Calculated properties

compound & symmetry & system & method & result & lab value \\
\hline
HfZr2CrF12 & R-3m & - & PET-OMat-S (machine-learned potential) & lowest zone-center optical phonon frequency (negative if imaginary) -98.73 1/cm & - \\
InGaAlP3 & Imm2 & - & DFT (PBE) & bulk modulus B 72 GPa & - \\
NbWCr2N2 & P4/nmm & +1.5% biaxial strain in the (100) plane, other dimensions held & DFT (r2SCAN) & DOS within ~0.4 eV of EF 0.399 states/eV per atom; energy relative to the unstrained structure 10.45 meV per atom; direction-averaged in-plane stress σip (positive for tension) 9.912 GPa & - \\
SnPtSe4 & P-3m1 & +1.5% biaxial strain in the (0001) plane, other dimensions held & vdW-DF-cx & DOS within ~0.2 eV of EF 0.155 states/eV per atom; energy relative to the unstrained structure 5.523 meV per atom; direction-averaged in-plane stress σip (positive for tension) 2.391 GPa & - \\
ScInO3 & P63/mmc & - & HSE03 & theoretical bandgap 3.7 eV & - \\
LiBiGe2O6 & P4/mmm & at 9 GPa & PET-OMat-S (machine-learned potential) & lowest zone-center optical phonon frequency (negative if imaginary) -199.8 1/cm & - \\
Bi2FeInO6 & R3 & - & DFT (PBE) & electron effective mass 2.22 m_e & - \\
InAlSb2 & P3m1 & - & CHGNet 0.3.0 (machine-learned potential) & G_Hill 2.50 GPa; E_Hill 7.31 GPa; C11 32.86 GPa; C12 26.70 GPa; C13 29.03 GPa; C33 43.28 GPa & - \\
In2GaP3 & I-4m2 & -3% biaxial strain in the (001) plane, other dimensions held & DFT (PBEsol) & lowest zone-center optical phonon frequency (negative if imaginary) 52.65 1/cm & - \\
ordered Hf0.5Zr0.5O2 & P-4m2 & +2% uniaxial strain along [100], other dimensions held & DFT (PBE) & electron effective mass 0.86 m_e & - \\
hcp elemental tin & P6_3/mmc & at 4.5 GPa & WC & theoretical bandgap 0.0 eV & Sn (Fd-3m) at ambient pressure: band gap 0 eV (at an unstated temperature) \\
Ba3In2O6 & I4/mmm & -2.4% uniaxial strain along [001] & DFT (PBEsol) & average volume per atom 17 Å^3/atom & unstrained Ba3In2O6 (I4/mmm): volume 17.33 Å³/atom (diffraction) \\
Ta3VO10 & Amm2 & +3% shear strain between [001] and [100] & DFT (PBE) & theoretical lowest direct band-gap energy E_dir 1.996 eV & - \\
Ca2HfZrO6 & P4/mmm & - & DFT-LDA & average volume per atom 13 Å^3/atom & - \\
CuInW2O8 & C2/c & +1% biaxial strain in the (001) plane, other dimensions held & PET-OMAD-S (machine-learned potential) & energy relative to the unstrained structure 1.680 meV per atom; direction-averaged in-plane stress σip (positive for tension) 2.314 GPa & - \\
TiTaO4 & P-4m2 & at 16 GPa & RPBE & net spin moment 0.2 Bohr magnetons per atom & - \\
ordered Zn2Ge0.5Si0.5O4 & I-4 & +2% uniaxial strain along [110] & rigid-ion Morse (force field) & average volume per atom 12 Å^3/atom & - \\
Cd6TeS3Se2 & Cm & +1% biaxial strain in the (001) plane, other dimensions held & DFT (r2SCAN) & electron effective mass 0.12 m_e & - \\
Pt2Cu2Al & I4/mmm & - & DFT (PBEsol) & DOS within ~0.2 eV of EF 0.220 states/eV per atom & - \\
NbWV2O8 & Cmm2 & +1.2% biaxial strain in the (100) plane & DFT (PBE) & theoretical bandgap 0.0 eV & - \\
Li4SrSe2Br2 & P4/mmm & - & PET-OMAD-S (machine-learned potential) & bulk modulus B 25 GPa & - \\
Ni2In2SnSb & P-4m2 & on the lattice of Au2In2SnSb & DFT (PBEsol) & DOS within ~0.2 eV of EF 0.585 states/eV per atom & - \\
ordered MoSeTe0.25S0.75 & Cm & +3% uniaxial strain along [100] & DFT-LDA & orientationally averaged effective hole mass (harmonic average) 1.161 m_e & - \\
HfZrTi2O8 & C2/m & - & DFT (r2SCAN) & average volume per atom 12 Å^3/atom & - \\